Benchmark for Eu2PdSi3 (P6/mmm)

Lattice constant c: calculated: PBE+U 4.461 Å | lab: 4.359 Å (diffraction)
Lattice constant a: calculated: PBE+U 8.352 Å | lab: 8.319 Å (diffraction)
Volume: calculated: PBE+U 22.46 Å³/atom; r²SCAN 21.38 Å³/atom | lab: 21.77 Å³/atom (diffraction)